Calculated properties

CaNi4O8 [R-3m]
functional: r2SCAN
volume per atom: 11.9 Å³ per atom

NaNiO2 [P21/c]
functional: r2SCAN
enthalpy of formation: -1.40 eV atom⁻¹

rhombohedral aluminium carbide [R-3m, rhombohedral], (10-10) biaxial strain, ε = -3%
functional: r2SCAN
computed minimum direct band gap: 2.170 eV

Ni₂AgAl [Fmmm, orthorhombic]
functional: PBEsol
computed electronic band gap: 0.00 eV

AgAsF4 [P4/mmm]
functional: PBEsol
remark: without LO-TO splitting
ω_max(Γ): 398 cm-1

CoPtF₆ [R-3, rhombohedral], (10-10) biaxial strain, ε = -0.8%
functional: SevenNet-l3i5 (machine-learned potential)
remark: without LO-TO splitting
ω_max(Γ): 566 cm-1

CsKCd₂SPo₂ [Cm, monoclinic], biaxially strained by +3.6% in the (001) plane, cell otherwise fixed
functional: PBEsol
remark: without LO-TO splitting
ω_max(Γ): 290 cm-1

Cs₂Al₂As₂S [C2/m, monoclinic]
functional: B3LYP
min. optical phonon freq. at Γ (imag. as negative): 44.59 cm-1

Ti₃VC₂P₂ [P3m1, trigonal]
functional: LDA
computed electronic band gap: 0.00 eV

HfAgCu4 [F-43m]
functional: LDA
volume per atom: 13.0 Å³ per atom

TaNbN₂ [P-6, hexagonal], lattice fixed to that of TaWN₂
functional: PBEsol
basal-plane resistivity due to electron-phonon scattering at 300 K: 16.08 μΩ-cm
phonon contribution to the c-axis resistivity at 300 K: 14.52 μΩ-cm
electron-phonon coupling constant λ: 0.127
mean free path le of conduction electrons at 300 K: 26.65 nm

AuSn₂Bi [C2/m, monoclinic]
functional: HSE06
computed electronic band gap: 0.00 eV

Sr2TiGeO6 [C2/m], on the lattice of Sr2TiSnO6
functional: HSE06
computed electronic band gap: 3.83 eV

Pb₄CdSTe₄ [R-3m, rhombohedral], (0001) biaxial strain, ε = -1.6%
functional: PBEsol
remark: without LO-TO splitting
ω_max(Γ): 191 cm-1

TiMoN [Imma, orthorhombic]
functional: HSEsol
volume per atom: 11.5 Å³ per atom

Ag3AuS2 [R-3m]
functional: LAK
volume per atom: 27.2 Å³ per atom
experimental value: Ag3AuS2 (P4132): volume 19.13 Å³/atom (diffraction)

Al₅AsSb₄ [R3m, rhombohedral], at 0.5 GPa
functional: PBEsol
remark: without LO-TO splitting
ω_max(Γ): 356 cm-1

Nb₂H [C222, orthorhombic]
functional: SOGGA
volume per atom: 12.6 Å³ per atom

orthorhombic zirconium(IV) molybdate, ε_[001] = -1%, uniaxial
functional: HSE06
computed minimum direct band gap: 4.820 eV

NiZnGa [P4₂/mmc, tetragonal]
functional: TM
DOS within ~0.2 eV of EF: 0.387 states/eV per atom

Ga2AlAs3 [I-4m2], -1% biaxial strain in the (001) plane
functional: PBEsol
elastic strain energy: 1.719 meV/atom
mean biaxial stress (tension positive): -1.159 GPa

wurtzite ZnSe [P63mc], +3.6% shear strain between [11-20] and [1-100]
functional: r2SCAN
mean nearest-neighbor separation: 2.444 Å
shortest Se–neighbor distance in the first coordination shell: 2.444 Å
maximum first-shell Se–neighbour separation r_max: 2.463 Å

ThCr2Si2-type SrCo₂Si₂
functional: r2SCAN
volumetric mass density: 5.248 g cm⁻³
mean nearest-neighbor separation: 2.432 Å
cell parameter a: 3.903 Å
lattice parameter c: 10.87 Å
average nearest-neighbor distance at the 4-coordinate Si site: 2.240 Å
experimental value: a = 3.974 Å (powder X-ray diffraction)

CdGa₂SnAs₄ [I-42m, tetragonal]
functional: HSE06
volume per atom: 25.6 Å³ per atom